| Compound | Symmetry | Case | experiment | Theory | Remark | Result |
|---|---|---|---|---|---|---|
| Fe3Pt2Ni7 | Pmmm, No. 47 | constrained to the Fe3Co2Ni7 lattice | - | PBE | - | average nearest-neighbor distance 2.461 Å; ⟨d⟩ from the Pt site to its 12 NNs 2.527 Å |
| SiGe | P3m1, No. 156 | +0.8% (0001) biaxial strain | Si0.5Ge0.5 (diamond-type random alloy, Fd-3m): highest zone-centre phonon = 490 cm⁻¹ (film, 300 K, Raman scattering) | PBEsol | without LO-TO splitting | highest phonon wavenumber at q = 0 (without LO–TO splitting) 469 1/cm |
| Na4BaS2Br2 | P4/mmm, No. 123 | constrained to the Na4BaS2I2 lattice | - | PBEsol | - | theoretical band-gap energy 1.92 eV |
| Pd2Si | P-62m, No. 189 | pressure: 2.5 GPa | - | PBEsol | - | lowest optical-branch frequency at the BZ center (negative for an imaginary mode) 53.08 1/cm |
| Mg3Ho7Fe2 | Cm | - | - | PBE | - | mean atomic volume 25.1 A^3/atom |
| Ti2V2Mn2FeCo | P4mm, No. 99 | -1% uniaxial strain parallel to [001] | - | SevenNet-0 (machine-learned potential) | - | strain energy Es 0.725 meV atom⁻¹; longitudinal stress in uniaxial tension (+) or compression (−) -1.912 GPa |
| InGaNAs | R3m, No. 160 | - | - | PET-OMat-S (machine-learned potential) | - | bulk modulus K 67 GPa |
| PbSnS2 | Cm, No. 8 | -3% (010) biaxial strain | unstrained PbSnS2 (teallite, Pnma): density = 6.36 g/cm³ (measured specific gravity) | PBEsol | - | length of lattice vector a 20.74 Å; b 4.220 Å; c-axis length 6.920 Å; mass density 6.805 g cm⁻³; average nearest-neighbor distance 2.805 Å; minimum distance from Sn to its nearest neighbors 2.768 Å |
| Sr2CoO2Br2 | I4/mmm, No. 139 | - | - | PBE+D3(BJ) | - | mean atomic volume 19.2 A^3/atom |
| AuCu5Sn6 | P-3m1, No. 164 | -3% (10-10) biaxial strain | - | PBEsol | - | density of states within about 0.4 eV of the Fermi energy 0.327 states/eV per atom; strain energy Es 16.50 meV atom⁻¹; half-trace of the in-plane stress tensor (compression negative) -4.633 GPa |
| Ni | - | - | volume = 10.94 Å³/atom (293 K, diffraction) | LDA | - | mean atomic volume 10.0 A^3/atom |
| SnBiSbS4 | I-4m2, No. 119 | pressure: 3 GPa | - | PET-OMAD-S (machine-learned potential) | - | mean atomic volume 23.3 A^3/atom |